{"compound": "(100)-oriented Cu2 Ge2 Sr1 surface", "space_group": "#139", "system": "8.4 Å slab", "method": "DFT (PBE)", "remark": "doubtful", "DOS within ~0.2 eV of EF [states/eV per atom]": 0.418}
{"compound": "(110)-oriented bcc Ta surface", "system": "20.9 Å slab", "method": "DFT (PBE)", "DOS within ~0.2 eV of EF [states/eV per atom]": 1.358}
{"compound": "La1 Ni2 P2", "space_group": "#139", "method": "DFT-LDA", "DOS within ~0.2 eV of EF [states/eV per atom]": 0.380}
{"compound": "(100)-oriented Au1 Cu1 surface", "space_group": "#59", "system": "7.0 Å slab", "method": "DFT (PBE)", "DOS within ~0.2 eV of EF [states/eV per atom]": 0.281}
{"compound": "(010)-oriented Ga1 In1 Sb2 surface", "space_group": "#8", "system": "8.6 Å slab", "method": "DFT-LDA", "remark": "doubtful", "DOS within ~0.2 eV of EF [states/eV per atom]": 0.338}
{"compound": "(100)-oriented Co1 Ni1 Si4 surface", "space_group": "#59", "system": "3.8 Å slab", "method": "DFT-LDA", "DOS within ~0.2 eV of EF [states/eV per atom]": 0.457}
{"compound": "As1 Cr1 Fe1", "space_group": "#129", "method": "AM05", "remark": "doubtful", "DOS within ~0.2 eV of EF [states/eV per atom]": 0.823, "near-EF spin polarization [%]": 54.52, "maximum spin magnetic moment on a single atom [μ_B]": 1.747, "expt.": "As1 Cr1 Fe1 (P-62m): ordered moment 0.89 μB (single crystal, for Cr, 2.5 K, single-crystal neutron diffraction)"}
{"compound": "rammelsbergite (NiAs₂)", "space_group": "#58", "system": "(100) facet, 9.3 Å slab", "method": "DFT (PBE)", "DOS within ~0.2 eV of EF [states/eV per atom]": 0.360}
{"compound": "Ga", "system": "(010) film, with a thickness of about 12 Å", "method": "r2SCAN meta-GGA", "DOS within ~0.2 eV of EF [states/eV per atom]": 0.561}
{"compound": "Al2 I1 La2", "space_group": "#194", "method": "DFT (PBEsol)", "DOS within ~0.2 eV of EF [states/eV per atom]": 0.425}
{"compound": "CaF2-type PtAl₂", "method": "MS2", "DOS within ~0.2 eV of EF [states/eV per atom]": 0.388, "average Fermi velocity [10⁵ m/s]": 10.06}
{"compound": "Se4 Sn1 Ti1", "space_group": "#10", "method": "DFT (PBE)", "DOS within ~0.2 eV of EF [states/eV per atom]": 0.292}
{"compound": "(101̄0)-oriented Al1 Co1 surface", "space_group": "#166", "system": "4.6 Å slab", "method": "DFT (PBE)", "DOS within ~0.2 eV of EF [states/eV per atom]": 0.717, "near-EF spin polarization [%]": -22.85, "maximum spin magnetic moment on a single atom [μ_B]": 1.438}
{"compound": "(112̄0)-oriented Al3 Cu1 Ni1 surface", "space_group": "#156", "system": "4.1 Å slab", "method": "DFT (PBE)", "DOS within ~0.2 eV of EF [states/eV per atom]": 0.489}
{"compound": "PdAuSn8", "space_group": "C222", "system": "(010) surface, 11.5 Å film", "method": "optB88-vdW", "DOS within ~0.2 eV of EF [states/eV per atom]": 0.438}
{"compound": "(110)-oriented half-Heusler NiMnSb surface", "space_group": "#216", "system": "6.2 Å slab", "method": "DFT (PBEsol)", "DOS within ~0.2 eV of EF [states/eV per atom]": 0.394, "maximum spin magnetic moment on a single atom [μ_B]": 3.752}
{"compound": "CoNi3B2", "space_group": "Fmm2", "system": "(110) surface, 5.4 Å film", "method": "DFT (PBEsol)", "DOS within ~0.2 eV of EF [states/eV per atom]": 1.000, "near-EF spin polarization [%]": -28.47, "maximum spin magnetic moment on a single atom [μ_B]": 0.964}
{"compound": "(112̄0)-oriented Ca2 N1 surface", "space_group": "#166", "system": "8.9 Å slab", "method": "DFT (PBE)", "DOS within ~0.2 eV of EF [states/eV per atom]": 0.254}
{"compound": "(112̄0)-oriented C1 Cs2 Ge1 S1 surface", "space_group": "#187", "system": "5.4 Å slab", "method": "DFT (PBEsol)", "remark": "doubtful: the cells may differ in a second way, such as a distortion that only some of them made, so their differences needn't come from the stated change", "DOS within ~0.2 eV of EF [states/eV per atom]": 1.043}
{"compound": "(101)-oriented B1 Ni2 surface", "space_group": "#140", "system": "8.1 Å slab", "method": "DFT (PBEsol)", "DOS within ~0.2 eV of EF [states/eV per atom]": 0.634}
{"compound": "(112̄0)-oriented C2 Mo1 Si1 surface", "space_group": "#186", "system": "7.7 Å slab", "method": "DFT-LDA", "DOS within ~0.2 eV of EF [states/eV per atom]": 0.525}
{"compound": "CrB-type VB", "method": "DFT (PBE)", "DOS within ~0.2 eV of EF [states/eV per atom]": 0.308, "average Fermi velocity [10⁵ m/s]": 3.860}
{"compound": "(100)-oriented As1 Si1 Ta1 surface", "space_group": "#129", "system": "3.5 Å slab", "method": "DFT-LDA", "DOS within ~0.2 eV of EF [states/eV per atom]": 0.526}
{"compound": "Ta2WSi6", "space_group": "C222", "system": "(001) surface, 6.5 Å film", "method": "AM05", "DOS within ~0.2 eV of EF [states/eV per atom]": 0.772}
{"compound": "(100)-oriented Fe1 Pd1 Si2 Zr1 surface", "space_group": "#119", "system": "5.8 Å slab", "method": "DFT (PBEsol)", "remark": "doubtful", "DOS within ~0.2 eV of EF [states/eV per atom]": 0.917}
{"compound": "As1 Ga3 P1 Sb1", "space_group": "#156", "method": "DFT (PBEsol)", "DOS within ~0.2 eV of EF [states/eV per atom]": 0.032}
{"compound": "(100)-oriented Ge2 La1 Ni2 surface", "space_group": "#139", "system": "6.2 Å slab", "method": "r2SCAN meta-GGA", "DOS within ~0.2 eV of EF [states/eV per atom]": 0.645}
{"compound": "(001)-oriented N5 Nb2 Ti3 surface", "space_group": "#71", "system": "15.2 Å slab", "method": "r2SCAN+rVV10", "DOS within ~0.2 eV of EF [states/eV per atom]": 0.468}
{"compound": "B1 C1 Ti2", "system": "(100) film, film thickness ~9 Å, plane indexed on the ordered lattice, Hf replacing the outermost Ti atoms", "method": "DFT (PBE)", "DOS within ~0.2 eV of EF [states/eV per atom]": 0.398}
{"compound": "(112̄0)-oriented Cu1 Ni1 Se1 Te1 surface", "space_group": "#160", "system": "5.5 Å slab", "method": "DFT (PBEsol)", "DOS within ~0.2 eV of EF [states/eV per atom]": 0.576}
{"compound": "FeNiB2", "space_group": "Amm2", "system": "(010) surface, 7.1 Å film", "method": "DFT (PBEsol)", "DOS within ~0.2 eV of EF [states/eV per atom]": 0.589, "near-EF spin polarization [%]": -21.73, "maximum spin magnetic moment on a single atom [μ_B]": 1.940}
{"compound": "Al1 B1 N1 Sb1", "space_group": "#160", "method": "DFT (PBEsol)", "DOS within ~0.2 eV of EF [states/eV per atom]": 0.145, "average Fermi velocity [10⁵ m/s]": 5.379}